compound  space group  case  method  remark  mean atomic volume [Å³/atom]  experiment
cubic PbHfO3  Pm-3m  -  MS2  -  14  PbHfO3 (Pbam): volume 14.12 Å³/atom (diffraction)
intermetallic Ru₃Ni₂Co₂  R3̄m, rhombohedral  -  PBEsol  -  12  -
LaVO4  I41/a  -  r²SCAN  -  13  LaVO4 (P21/c): volume 13.90 Å³/atom (293 K, diffraction)
titanium tantalum antimonide (Ti₅TaSb₂)  P4̄m2, tetragonal  [001] axis strained uniaxially by +1%  r²SCAN  -  18  -
Ir4MgZnHf2  I4/mmm  -  r²SCAN  -  16  -
inverse perovskite SnCa₃O  -  at 1 gigapascals  optB88-vdW  -  22  SnCa3O (Pm-3m) at ambient pressure: volume 22.59 Å³/atom (diffraction)
CuNi2AuIn2  Cmmm  -  r²SCAN  -  17  -
Y2MnCo3  R-3m  -  N12  -  15  -
iron cobalt silicide (Fe₃CoSi₄)  R3, rhombohedral  biaxial ε∥ = +2.4%, (0001) plane  PBEsol  -  11  -
intermetallic VCuCd₂  P4/mmm, tetragonal  -  PBEsol  -  17  -
Fe2Pd5  C2/c  -1.6% uniaxial strain along [010]  EAM (force field)  -  14  -
CuCo2CrO4  C2/m  -  PET-OMat-S (machine-learned potential)  -  11  -
strontium calcium magnesium oxide (SrCaMg₄O₆)  C2/m, monoclinic  biaxial ε∥ = +1%, (001) plane  HSE06  -  12  -
orthorhombic-I ZrO2  Pbca  -0.8% biaxial strain in the (001) plane  PBEsol  -  11  unstrained ZrO2 (P21/c): volume 11.70 Å³/atom (diffraction)
MnSb4Se7  C2/m  spins parallel  PBEsol  -  25  -
LiNbO2  P63/mmc  +3% uniaxial strain along [1-100]  HSE06  -  10  unstrained LiNbO2 (P63/mmc): volume 9.66 Å³/atom (diffraction)
manganese iridium germanide (MnIr₄Ge₆)  I4̄2m, tetragonal  -  PBEsol  not the ground state  17  -
scandium indium gallium nitride (Sc₂In₂GaN₅)  R3m, rhombohedral  -  PBEsol  -  11  -
Sc₂C (discandium carbide)  P3̄m1, trigonal  biaxial ε∥ = -0.75%, (0001) plane  r²SCAN+rVV10  -  18  -
hafnium zirconium titanium selenide (HfZrTiSe₆)  P312, trigonal  -  r²SCAN+D3(BJ)  -  24  -
vanadium chromium phosphide (VCrP)  P3̄1m, trigonal  -  SevenNet-l3i5 (machine-learned potential)  doubtful: it relaxed to a cell whose proportions differ from the given one's by over 8%  14  -
intermetallic MgScAu₄Zn₂  R3̄m, rhombohedral  R3̄m ordering, 50% unlike pairs  MACE-MPA-0 (machine-learned potential)  -  18  -
chromium manganese selenide (Cr₃MnSe₈)  R3̄m, rhombohedral  -  r²SCAN+rVV10  -  21  -
montroydite (mercury monoxide)  -  -  r²SCAN+D3(BJ)  -  16  volume 16.07 Å³/atom (diffraction)
Al₂SSeTe  P1, triclinic  P1 ordering, 52% unlike pairs  PBEsol  doubtful: it relaxed to a cell whose proportions differ from the given one's by over 8%  26  -
Mg2PN3  Cmc21  +0.75% uniaxial strain along [001]  PBEsol  -  11  unstrained Mg2PN3 (Cmc21): volume 10.87 Å³/atom (diffraction)
In₂PSb  P4̄m2, tetragonal  at 6 gigapascals  vdW-DF3-opt2  -  22  -
lead tin magnesium selenide (Pb₂Sn₂MgSe₅)  R3m, rhombohedral  -  PET-OMat-S (machine-learned potential)  -  27  -
molybdenum iridium oxide (Mo₂IrO₆)  P3̄m1, trigonal  -  rMS-RPBEl  not the ground state  10  -
Cs₂IrF₆ (caesium hexafluoroiridate(IV))  Fm3̄m, cubic  biaxial ε∥ = +1%, (111) plane  r²SCAN  -  21  unstrained Cs2IrF6 (P-3m1): volume 18.78 Å³/atom (296 K, diffraction)
Na₂BrI  R3̄m, rhombohedral  P2/m ordering, 50% unlike pairs  HSE06  -  30  -
In₃Se₂S  P3m1, trigonal  at 3 gigapascals  HSE06+D3(BJ)  -  25  -